Computed values

* cubic BaRhSb in P2$_{1}$3, no. 198: r2SCAN+rVV10 volume per atom 29 Å3/atom
* rhombohedral SrBi$_{3}$Fe$_{3}$TiO$_{12}$ in R3, no. 146: r2SCAN+U volume per atom 12 Å3/atom
* orthorhombic PrMnSi$_{2}$ in Cmcm, no. 63: DFT-r2SCAN volume per atom 19 Å3/atom
* orthorhombic LaPt$_{2}$Zn$_{5}$ in Immm, no. 71: DFT-r2SCAN volume per atom 18 Å3/atom
* orthorhombic Nb$_{3}$Be$_{3}$Ga$_{2}$ in Cmcm, no. 63: DFT-r2SCAN volume per atom 13 Å3/atom
* AgZnF3 in P4/mbm: DFT-r2SCAN volume per atom 12 Å3/atom [experimental value: AgZnF3 (Pm-3m): volume 11.77 Å³/atom (diffraction)]
* tetragonal Y$_{2}$CoCu$_{3}$Ga$_{4}$ in P$\bar{4}$m2, no. 115: DFT-r2SCAN volume per atom 17 Å3/atom
* monoclinic PbYbBr$_{4}$ in P2/m, no. 10: r2SCAN+rVV10 volume per atom 33 Å3/atom
* tetragonal Mn$_{2}$Pt$_{9}$Zn in P4/mmm, no. 123: DFT-r2SCAN volume per atom 15 Å3/atom
* monoclinic Ra$_{2}$SrNpO$_{6}$ in P2$_{1}$/c, no. 14: r2SCAN+U volume per atom 18 Å3/atom
* Ta7Cr in R-3m: DFT-r2SCAN volume per atom 18 Å3/atom
* monoclinic NaBeInBr$_{4}$ in P2$_{1}$/m, no. 11: r2SCAN+rVV10 volume per atom 28 Å3/atom
* orthorhombic Sr$_{2}$AgNpS$_{5}$ in Cmc2$_{1}$, no. 36: DFT-r2SCAN volume per atom 24 Å3/atom
* monoclinic Ca$_{2}$PtZn$_{2}$ in C2/m, no. 12: DFT-r2SCAN volume per atom 22 Å3/atom
* Sr3AcFe2O8 in Amm2: r2SCAN+U volume per atom 14 Å3/atom
* triclinic Li$_{2}$Mn$_{3}$SbO$_{8}$ in P$\bar{1}$, no. 2: r2SCAN+U volume per atom 11 Å3/atom
* monoclinic CaLa$_{2}$PdO$_{6}$ in P2$_{1}$/c, no. 14: DFT-r2SCAN volume per atom 14 Å3/atom
* monoclinic Sr$_{4}$Pd$_{2}$Zn in Cm, no. 8: DFT-r2SCAN volume per atom 33 Å3/atom
* orthorhombic CaYRu$_{2}$In$_{4}$ in Amm2, no. 38: DFT-r2SCAN volume per atom 22 Å3/atom
* tetragonal VCu$_{2}$Zn$_{3}$ in P4/mmm, no. 123: DFT-r2SCAN volume per atom 13 Å3/atom
* C11H13ClN2O5S in P-1: r2SCAN+rVV10 volume per atom 10 Å3/atom
* orthorhombic Mg$_{3}$PdCu in Cmcm, no. 63: DFT-r2SCAN volume per atom 17 Å3/atom
* monoclinic Ni$_{3}$GeSe$_{5}$ in P2/m, no. 10: DFT-r2SCAN volume per atom 18 Å3/atom
* FrTlAs in P-1: r2SCAN+rVV10 volume per atom 39 Å3/atom